Simulation summary

trigonal Bi2O3 (space group P-3m1) was studied in LDA, where its hole mass (harmonic mean over directions) equals 1.048 m_e.

Within r²SCAN, B2 GdRh (under an applied pressure of 4 GPa) is found to have a net magnetic moment of 3.46 μB/atom. In the lab, GdRh (phase not stated) at ambient pressure shows a saturation moment per atom of 3.3 μB (4.2 K).

rhombohedral ZrMoSiN (space group R3m) was studied in r²SCAN, where its density of states within about 0.2 eV of the Fermi level equals 0.694 states/eV per atom and its mean Fermi velocity equals 3.130 10⁵ m/s.

B1 LiBr was studied in SCAN, where its volume equals 20.6 Å³/atom. When it is measured, the volume is 20.81 Å³/atom (diffraction).

trigonal MnSnNP (space group P3m1) (uniaxial [1-100] strain of +0.5%) was studied in GGA-PBE, where its net magnetic moment equals 0.55 μB/atom.

Within rev-vdW-DF2, orthorhombic Li2ClI (space group Amm2) (in the In2ClI lattice) is found to have a mean electron effective mass of 0.42 m_e.

hcp Mg was studied in r2SCAN+rVV10, where its calculated band gap equals 0.00 eV. Experiment gives it a band gap of 0 eV (a metal, no gap).

tetragonal HfZrO4 (space group I41/a) (+1% biaxial strain parallel to (001)) was studied in r²SCAN, where its lattice constant a equals 5.117 Å, its lattice constant c equals 10.36 Å, its density equals 8.171 g/cm³, its mean distance to the nearest neighbour equals 2.061 Å, its shortest distance from Hf to its first shell of neighbours equals 2.054 Å and its longest distance from Hf to its first shell of neighbours equals 2.054 Å.